ordered Ga₁.₅Al₀.₅O₃ (Cm) / GGA-PBEsol / volume: 10 Å³ per atom
ordered SrHf₀.₅Ti₀.₅O₃ (P4/mmm) / GGA-PBE / volume: 13 Å³ per atom
Sr₂NbTiO₆ (P4/mmm), at a pressure of 2 GPa / GGA-PBEsol / volume: 12 Å³ per atom
ordered CdTe₀.₇₅Se₀.₂₅ (P4̄3m), biaxially strained by -1% in the (111) plane / SevenNet-l3i5 (machine-learned potential) / volume: 34 Å³ per atom
ordered KSnP₀.₅Sb₀.₅ (P3m1) / PET-MAD-S 1.6 (machine-learned potential) / volume: 33 Å³ per atom
LaY (R3m), at a pressure of 4 GPa / DFT-LDA / volume: 28 Å³ per atom
ordered In₀.₅Ga₀.₅Se (I222), biaxially strained by +2% in the (001) plane / GGA-PBE / volume: 27 Å³ per atom
Sr₂AlNbO₆ (P4/mmm), [100] axis strained uniaxially by -0.75% / GGA-PBE / volume: 12 Å³ per atom
HfTi₂N₃ (Immm), [100] axis strained uniaxially by -2.4% / PET-OMat-S (machine-learned potential) / volume: 10 Å³ per atom
TiHfSi (P6₃/mmc), biaxially strained by +1.2% in the (0001) plane / PET-OMAD-S (machine-learned potential) / volume: 17 Å³ per atom
Ag₂ZnSiSe₄ (I4̄) / PET-OMat-S (machine-learned potential) / volume: 25 Å³ per atom
Pb₂HgH₆ (I4/mmm) / GGA-PBEsol / volume: 12 Å³ per atom
ordered Ta₀.₅Nb₀.₅MnRu₂ (R3̄m), biaxially strained by -1% in the (0001) plane / MACE-MPA-0 (machine-learned potential) / volume: 15 Å³ per atom
CuSn3O4 (P4mm), +3% biaxial strain in the (100) plane / DFT-LDA / volume: 16 Å³ per atom
cotunnite HfO₂, biaxially strained by -0.75% in the (100) plane / r²SCAN / volume: 10 Å³ per atom [expt.: unstrained HfO2 (P21/c): volume 11.53 Å³/atom (diffraction)]
cubic perovskite BaZrO₃, biaxially strained by +0.8% in the (110) plane / GGA-PBE / volume: 15 Å³ per atom [expt.: unstrained BaZrO3 (Pm-3m): volume 14.73 Å³/atom (diffraction)]